Calculated properties

Q: What does revPBE give for Heusler Co2TiGa?
A: The cell volume per atom is 12.6 Å3/atom.
When it is measured, the volume is 12.47 Å³/atom (diffraction).